Calculations on cubic BaF2 with rev-vdW-DF2 yield a volume of 20.1 Å³ per atom. Measurements on BaF2 (Fm-3m) find a volume of 19.86 Å³/atom (diffraction).
With PBE+D3(BJ), we obtain for ordered Mg0.125Zn0.875O (Cm) (uniaxial [100] strain of +1%) a volume of 12.1 Å³ per atom.
Calculations on RuTaO4 (P2_1/c) with PBE yield a volume of 10.4 Å³ per atom.
With r2SCAN, we obtain for Ge2SiN4 (Cc) (+1.12% [010]/[001] shear strain) (remark: doubtful) a hole mass (harmonic mean over directions) of 1.300 m_e.
With GFN1-xTB (tight binding), we obtain for Si2CN4 (Aea2) a computed smallest direct gap of 4.052 eV.
Calculations on TiRu3O8 (Immm) (+1.6% biaxial strain in the (001) plane) with revPBE yield a density of states within about 0.4 eV of the Fermi level of 0.697 states/eV per atom.
With GFN1-xTB (tight binding), we obtain for ordered Sn0.25Ge0.75 (R3m) ((0001) biaxial strain, ε = +1%) an energy relative to the unstrained cell of 1.904 meV/atom and a mean in-plane stress, positive in tension of 1.142 GPa.
Calculations on TiFeBiPbO6 (Imm2) with PBEsol yield a volume of 13.1 Å³ per atom.
Calculations on Ba6SiGeO10 (I-42m) ((110) biaxial strain, ε = +1%) with HSE06@PBE yield a computed band gap of 4.87 eV.
With HSE06, we obtain for TlKCl2 (P-3m1) (in the KTlBr2 lattice) a computed band gap of 4.54 eV.
Calculations on IrTaBa2O6 (P4/mmm) with MACE-MPA-0 (machine-learned potential) yield a shear modulus (Hill average) of 72.44 GPa, a Young's modulus (Hill average) of 188.7 GPa, an elastic constant C11 of 257.3 GPa, an elastic constant C12 of 106.8 GPa, an elastic constant C13 of 109.9 GPa and an elastic constant C33 of 266.7 GPa.
With PBE+U, we obtain for Cr6LiNa2O13 (C2/m) a net moment of 0.59 μB per atom.
Calculations on TaGe2Sb (R3m) with MACE-MPA-0 (machine-learned potential) (remark: doubtful: it relaxed to a cell whose proportions differ from the given one's by over 8%) yield an energy of formation of 0.15 eV per atom.
Calculations on Cd3S2Se (P-3m1) with PBEsol yield a bulk modulus of 80 GPa.
With GFN1-xTB (tight binding), we obtain for Mo2HfWS8 (P-6m2) (remark: doubtful: it relaxed to a cell whose proportions differ from the given one's by over 8%) a shear modulus (Hill average) of 23.58 GPa, a Young's modulus (Hill average) of 61.86 GPa, an elastic constant C11 of 143.6 GPa, an elastic constant C12 of 51.63 GPa and an elastic constant C13 of 14.24 GPa.
With PBE, we obtain for CdPbS2 (R-3m) a mean electron mass of 0.23 electron masses.